DFT results

DFT-HSE06 gives LiYbTe₂ (Imma) a ΔE relative to the R3̄m configuration of 55.22 meV per atom. optB88-vdW predicts that Sc2In2SeS5 (Cm) has a calculated minimum direct band gap of 1.058 eV. PBEsol+DMFT gives Rb₂NiCl₅ (I4mm) a maximum long-time d-shell magnetic moment in the paramagnetic phase of 1.030 μ_B and a highest instantaneous on-site magnetic moment of the d electrons of 1.388 μ_B. r²SCAN-L gives RuIrCu₂Al₂ (Fmm2) a volume per atom of 13.7 Å³ per atom. mBEEF predicts that Fe₂O (P3̄m1) has a calculated bandgap of 0.00 eV. vdW-DF gives S (P21/c) (at 4 GPa) an electron effective mass m* of 1.14 mₑ. DFT-PBEsol predicts that Sc₃IrRhPb (I4/mmm) has an average DOS within approximately ±0.4 eV of the Fermi level of 0.570 states/eV per atom. LAK predicts that Ti2PSb (P63/mmc) (-2% uniaxial strain along [11-20]) has a 589 nm reflectivity of 42.58 %, a refractive index at 589 nm of 3.140, a k (589 nm) of 2.176, a refractive index at 193 nm of 1.808 and a k (193 nm) of 2.285. DFT-PBEsol predicts that Pb₄SbAsBr₂ (I4̄m2) (+4.5% equibiaxial strain in (001), other strain components zero) has a total energy per atom referenced to zero strain of 36.88 meV per atom and an average of the two in-plane principal stresses (tension taken as positive) of 3.776 GPa. MACE-MPA-0 (machine-learned potential) gives V6IrCo (I4/mmm) (remark: without LO-TO splitting) a highest phonon wavenumber at q = 0 (without LO–TO splitting) of 283 cm-1. DFT-PBEsol predicts that FeB (iron monoboride) (Pnma) (spin polarisation off) has a lattice parameter along the a axis of 5.125 Å, a unit cell dimension b of 3.086 Å, a lattice parameter c of 3.860 Å, a density ρ of 7.251 g cm⁻³ and an average nearest-neighbour interatomic distance of 1.958 Å. In experiments on FeB (Pnma), a = 5.502, b = 2.948, c = 4.06 Å (300 K, diffraction, on the paper's own axes) and the density is 6.75 g/cm³. DFT-r2SCAN gives ordered Ga₀.₄Al₀.₆As₀.₂Sb₀.₈ (Cm) a calculated minimum direct band gap of 0.767 eV. SevenNet-l3i5 (machine-learned potential) predicts that monoclinic NiCo2Se4 (C2/m) has a formation enthalpy of -0.30 eV/atom. DFT-r2SCAN gives Ag₃NO₃Se (R3c) (uniaxial strain ε = +0.5% along [11̄00]) a total energy per atom referenced to zero strain of 0.020 meV per atom and a stress along the uniaxial loading direction (positive for tension) of 0.134 GPa. PBEsol+SOC predicts that PdMn (P4/mmm) has a net magnetization of 0.00 μB per atom. OFR2 predicts that FeNbGe2 (Pmmn) (spins parallel) has a net magnetization of 0.68 μB per atom.